{"formula": "orthorhombic Rh2PtCu3", "sg": "Amm2", "case": "[100], [010] shear strain component = +2.25%", "xc": "PBEsol", "remark": "without LO-TO splitting", "maximum zone-center phonon frequency (no LO-TO splitting) [cm^-1]": 242}
{"formula": "orthorhombic BeZn3Se2Te2", "sg": "Pmm2", "xc": "PBEsol", "remark": "without LO-TO splitting", "maximum zone-center phonon frequency (no LO-TO splitting) [cm^-1]": 477}
{"formula": "rhombohedral PdPtH6", "sg": "R-3", "case": "under biaxial strain of -1.6% in the (10-10) plane", "xc": "PBEsol", "remark": "without LO-TO splitting", "maximum zone-center phonon frequency (no LO-TO splitting) [cm^-1]": 1978}
{"formula": "TiGe", "sg": "Imm2", "case": "on the lattice of SnGe", "xc": "SevenNet-l3i5 (machine-learned potential)", "remark": "without LO-TO splitting", "maximum zone-center phonon frequency (no LO-TO splitting) [cm^-1]": 279}
{"formula": "monoclinic Ba3Mg2As4", "sg": "C2/m", "case": "under 6 GPa pressure", "xc": "r2SCAN", "remark": "without LO-TO splitting", "maximum zone-center phonon frequency (no LO-TO splitting) [cm^-1]": 302}
{"formula": "cubic Ba2NiTeO6", "sg": "Fm-3m", "measured": "Ba2NiTeO6 (R-3m): highest zone-centre phonon = 750.7 cm⁻¹ (powder, Raman at ambient conditions)", "xc": "SevenNet-l3i5 (machine-learned potential)", "remark": "not the ground state; without LO-TO splitting", "maximum zone-center phonon frequency (no LO-TO splitting) [cm^-1]": 679}
{"formula": "Sc3Pd2Ru", "sg": "P4/mmm", "xc": "PBEsol", "remark": "without LO-TO splitting", "maximum zone-center phonon frequency (no LO-TO splitting) [cm^-1]": 303}
{"formula": "tetragonal Cs4TlBr5", "sg": "I4", "case": "under biaxial strain of -0.5% in the (001) plane", "xc": "PBEsol", "remark": "without LO-TO splitting", "maximum zone-center phonon frequency (no LO-TO splitting) [cm^-1]": 89}
{"formula": "rhombohedral RbCd4P2As", "sg": "R-3m", "xc": "r2SCAN", "remark": "without LO-TO splitting", "maximum zone-center phonon frequency (no LO-TO splitting) [cm^-1]": 271}
{"formula": "AlB2-type NbB2", "case": "[11-20], [0001] shear strain component = +3.6%", "xc": "r2SCAN", "remark": "without LO-TO splitting", "maximum zone-center phonon frequency (no LO-TO splitting) [cm^-1]": 801}
{"formula": "trigonal RbAlSbH", "sg": "P3m1", "xc": "SevenNet-0+D3(BJ) (machine-learned potential)", "remark": "without LO-TO splitting", "maximum zone-center phonon frequency (no LO-TO splitting) [cm^-1]": 1566}
{"formula": "monoclinic W5Nb4", "sg": "C2/m", "xc": "MACE-MPA-0 (machine-learned potential)", "remark": "without LO-TO splitting", "maximum zone-center phonon frequency (no LO-TO splitting) [cm^-1]": 245}
{"formula": "tetragonal AgCd2GaTe4", "sg": "I-42m", "case": "under biaxial strain of -0.5% in the (001) plane", "xc": "PBEsol", "remark": "without LO-TO splitting", "maximum zone-center phonon frequency (no LO-TO splitting) [cm^-1]": 195}
{"formula": "tetragonal NaInTe2", "sg": "I-42d", "xc": "PET-OMat-S (machine-learned potential)", "remark": "without LO-TO splitting", "maximum zone-center phonon frequency (no LO-TO splitting) [cm^-1]": 159}
{"formula": "cubic Sc2AuCu", "sg": "Fm-3m", "xc": "PBEsol", "remark": "without LO-TO splitting", "maximum zone-center phonon frequency (no LO-TO splitting) [cm^-1]": 231}
{"formula": "orthorhombic Sr3Ga2SnGe", "sg": "Imm2", "xc": "r2SCAN", "remark": "without LO-TO splitting", "maximum zone-center phonon frequency (no LO-TO splitting) [cm^-1]": 252}